First-principles data

formula	space group	system	functional	result	measured
Ca2 O6 Ru1 Ti1	I4/m	-	PBE	total DOS at the Fermi energy 0.260 states/eV per atom; degree of spin polarisation around E<sub>F</sub> -99.99 %; maximum local spin moment 1.059 Bohr magnetons	-
Ta1 Ti1	Cmmm	(010) in-plane biaxial strain of -1%	LDA	total DOS at the Fermi energy 1.845 states/eV per atom; Fermi velocity averaged over the Fermi surface 3.445 10⁵ m/s	-
Bi1 O6 P1 Pb2	P4/mmm	using the Pb<sub>2</sub>BiVO<sub>6</sub> cell parameters	PBEsol	total DOS at the Fermi energy 0.184 states/eV per atom	-
Pt1 Te2	P-3m1	-	r2SCAN	total DOS at the Fermi energy 0.421 states/eV per atom	-
fcc Pd	-	-	PBE	total DOS at the Fermi energy 2.613 states/eV per atom; Fermi velocity averaged over the Fermi surface 2.471 10⁵ m/s; Hill-averaged shear modulus G<sub>H</sub> 43.16 GPa; VRH Young's modulus 119.3 GPa; elastic stiffness constant C<sub>11</sub> 201.0 GPa; elastic stiffness constant C<sub>12</sub> 152.2 GPa	shear modulus 44 GPa (fcc), Young's modulus 113 GPa (291 K), C11 227.1 GPa (fcc, 298 K), C12 176 GPa (single crystal, 300 K)
Co1 Hf1 Pd1 Si2	I-4m2	-	PBEsol	total DOS at the Fermi energy 0.580 states/eV per atom	-
ordered W<sub>0.5</sub>Mo<sub>0.5</sub>Ge<sub>0.5</sub>Si<sub>1.5</sub>	P4mm	-	SCAN	total DOS at the Fermi energy 0.075 states/eV per atom	-
Ag5 As1	R32	-	PBE+D3	total DOS at the Fermi energy 0.243 states/eV per atom	-
B5 C1 La1	P4mm	-	LDA	total DOS at the Fermi energy 0.203 states/eV per atom	-
Ni2AgSn	Fm-3m	+0.8% biaxial strain in the (111) plane	r2SCAN	total DOS at the Fermi energy 0.536 states/eV per atom; Fermi velocity averaged over the Fermi surface 6.579 10⁵ m/s; strain energy E<sub>s</sub> 1.558 meV per atom; average in-plane stress (tensile positive) 2.123 GPa	-
Cu1 H3 Zn1	Pm-3m	-	PBE	total DOS at the Fermi energy 0.224 states/eV per atom	-
Co1 Sn1	P6<sub>3</sub>/mmc	-	PBE	total DOS at the Fermi energy 0.713 states/eV per atom; Fermi velocity averaged over the Fermi surface 4.727 10⁵ m/s; degree of spin polarisation around E<sub>F</sub> -32.69 %; maximum local spin moment 0.912 Bohr magnetons	-